DFT results

We ran HSE06@PBE on a thin (001)-oriented layer of SiO2 (~7 Å thick, outermost O replaced by S) and found that its electron affinity is 3.76 eV.
When the (11-20) surface of GaAl3N4 in P3m1 (7.8 Å film) is calculated with revPBE, the electron affinity is 2.91 eV.
We ran r²SCAN on cristobalite-type GeO2(001) surface in P41212, tetragonal (film 14.4 angstroms in thickness) and found that its electron affinity is 5.54 eV.
When ordered ZnS0.75Se0.25(010) surface in Cm, monoclinic (film 5.9 angstroms in thickness) is calculated with r²SCAN+rVV10, the electron affinity is 3.49 eV.
We ran LDA on a sheet of WMoTe4 in Cm (2 layers) (remark: doubtful) and found that its electron affinity is 4.03 eV.
We ran GGA-PBE on a (10-10) film of InN (about 12 Å thick, with Al for the outermost In) and found that its electron affinity is 4.66 eV.
When SnSe (orthorhombic (GeS-type, Pnma)) is measured, the electron affinity is 4.03 eV ((100) face, photoemission plus optical absorption). We ran HSE06@PBE on a 2D form of orthorhombic SnSe in Pnma, orthorhombic (4-layer slab) (remark: doubtful: the step to a band edge, which was taken from another method's bands, may not hold here) and found that its electron affinity is 3.44 eV.
We ran GGA-PBE on the (110) surface of Rb2KScH6 in Fm-3m (13.0 Å film) and found that its electron affinity is 1.91 eV.
In the lab, AlSb (zincblende, F-43m) shows an electron affinity of 3.64 eV (300 K). We ran RPBE on wurtzite AlSb(11-20) surface in P63mc, hexagonal (film 6.5 angstroms in thickness) and found that its electron affinity is 4.40 eV.
When the (010) surface of K2PdO2 in Immm (5.3 Å film) is calculated with GGA-PBEsol, the electron affinity is 1.52 eV.
We ran PW91 on a 2D form of PbSiCTe (remark: doubtful) and found that its electron affinity is 3.39 eV.
We ran PBE+D3(BJ) on a 2D form of ordered Cd0.5Zn0.5Cl2 in C2/m, monoclinic (2-layer slab) and found that its electron affinity is 3.93 eV.
We ran HSE06@PBE on Sr2PbO4-type Cd2SnO4(010) surface (film 14.9 angstroms in thickness) and found that its electron affinity is 5.25 eV.
When Si2CGe(11-20) surface in R3m, rhombohedral (film 3.4 angstroms in thickness) is calculated with GGA-PBE, the electron affinity is 4.21 eV.
When vacancy-ordered double perovskite Cs2HfCl6(111) surface (film 11.9 angstroms in thickness) is calculated with optB88-vdW, the electron affinity is 2.72 eV.
We ran PBE+D3 on the (11-20) surface of MgZnO2 in P3m1 (4.9 Å film) and found that its electron affinity is 3.38 eV.